## half-Heusler PtTiGe
r²SCAN results
average volume per atom: 17.6 Å3/atom

## L12 AuCu3 [Pm-3m]
PBE results
average volume per atom: 13.7 Å3/atom
lab value: volume = 13.08 Å³/atom (diffraction)